| compound | space group | system | functional | result | expt. |
|---|---|---|---|---|---|
| CaMg2GaN3 | P63mc | - | DFT (r2SCAN) | density 3.77 g/cm3; cohesive energy (E$_{coh}$) 4.12 eV per atom | - |
| cubic Cu$_{3}$Tc$_{4}$O$_{12}$ | Im$\bar{3}$, No. 204 | spin-unpolarized | DFT (r2SCAN) | density 6.49 g/cm3; cohesive energy (E$_{coh}$) 5.04 eV per atom; DOS(E$_{F}$) 0.536 per eV per atom | - |
| orthorhombic BaCaPb | Pnma, No. 62 | - | DFT (r2SCAN) | r2SCAN-calculated ε$_{inf}$ 15.50 | - |
| rhombohedral SnP$_{2}$Se$_{6}$ | R3, No. 146 | - | G0W0 from r²SCAN | smallest direct energy gap from single-shot GW with r²SCAN orbitals and eigenvalues 1.75 eV; E$_{g}$,dir − E$_{g}$ (G0W0 on r2SCAN) 0.23 eV | - |
| hexagonal ThCuSn | P6$_{3}$/mmc, No. 194 | - | DFT (r2SCAN) | density 9.65 g/cm3; formation energy with respect to competing phases 16 meV atom⁻¹; cohesive energy (E$_{coh}$) 4.87 eV per atom; DOS(E$_{F}$) 0.93 per eV per atom | - |
| monoclinic Ag$_{3}$MnF$_{6}$ | C2/m, No. 12 | - | r²SCAN+U | volume per atom 16.0 A^3/atom | - |
| orthorhombic BaB$_{2}$Se$_{6}$ | Cmce, No. 64 | - | DFT (r2SCAN) | volume per atom 25.7 A^3/atom | volume = 24.85 Å³/atom (diffraction) |
| TaBO4 | I41/amd | - | PET-OMAD, Reuss's bound at 300 K (on a structure that the potential relaxed and DFT didn't) | Reuss-averaged bulk modulus B$_{R}$ at 300 K (ML potential) 269 GPa | - |
| tetragonal La$_{2}$YbO$_{4}$I | P4/mmm, No. 123 | - | DFT (r2SCAN) | density 6.78 g/cm3; formation energy with respect to competing phases 106 meV atom⁻¹; cohesive energy (E$_{coh}$) 6.10 eV per atom | - |
| tetragonal LiLa$_{2}$SbN$_{4}$ | I$\bar{4}$, No. 82 | - | r²SCAN+rVV10 | ΔE$_{f}$ -0.76 eV per atom | - |
| cubic NaBaTiNbO$_{6}$ | F$\bar{4}$3m, No. 216 | - | DFT (r2SCAN) | volume per atom 12.5 A^3/atom | - |
| trigonal KFeGeO$_{4}$ | P321, No. 150 | - | r²SCAN+U | max. atomic moment 3.65 μ_B; μ$_{0M}$ 0.00 T; energy advantage of parallel spin alignment over the best alternative arrangement -290 meV per magnetic atom | - |